{"compound": "cubic PbHfSrBaO₆", "space_group": "F-43m", "method": "DFT (r2SCAN)", "formation energy from the elements [eV atom⁻¹]": -2.82}
{"compound": "orthorhombic NiMnK₃O₄", "space_group": "Cmcm", "method": "PBE+U", "formation energy from the elements [eV atom⁻¹]": -1.59}
{"compound": "fluorite-type silica", "space_group": "Fm-3m", "method": "PBE+D3", "remark": "doubtful: it includes the strain energy of another functional's geometry", "formation energy from the elements [eV atom⁻¹]": -1.69, "observed": "SiO2 (phase not stated): formation enthalpy = -3.15 eV/atom (298 K, crystalline)"}
{"compound": "MnFe3", "space_group": "P2/m", "method": "AM05", "remark": "doubtful: it includes the strain energy of another functional's geometry", "formation energy from the elements [eV atom⁻¹]": 0.05}
{"compound": "tetragonal ZnMn₆GeC₂", "space_group": "P4/mmm", "method": "DFT (PBEsol)", "formation energy from the elements [eV atom⁻¹]": -0.12}
{"compound": "rhombohedral Bi₂LiNaO₆", "space_group": "R3", "method": "revPBE", "remark": "doubtful: it includes the strain energy of another functional's geometry", "formation energy from the elements [eV atom⁻¹]": -1.06}
{"compound": "tetragonal Sn₂CaBaO₆", "space_group": "P4/mmm", "method": "DFT (PBEsol)", "formation energy from the elements [eV atom⁻¹]": -2.28}
{"compound": "rhombohedral HfSTe", "space_group": "R3m", "method": "DFT (PBEsol)", "formation energy from the elements [eV atom⁻¹]": -1.05}
{"compound": "rhombohedral HfCs₂Br₃I₃", "space_group": "R3m", "method": "DFT (PBEsol)", "formation energy from the elements [eV atom⁻¹]": -1.66}
{"compound": "trigonal Hg₂Cd₂S₃Te", "space_group": "P3m1", "method": "optB88-vdW", "formation energy from the elements [eV atom⁻¹]": -0.47}
{"compound": "cubic SnAuLi₂", "space_group": "F-43m", "method": "DFT (r2SCAN)", "formation energy from the elements [eV atom⁻¹]": -0.57}
{"compound": "hexagonal platinum silicide (PtSi)", "space_group": "P6₃/mmc", "method": "DFT (PBEsol)", "formation energy from the elements [eV atom⁻¹]": -0.63, "observed": "PtSi (Pnma): formation enthalpy = -120 kJ/mol (298.15 K)"}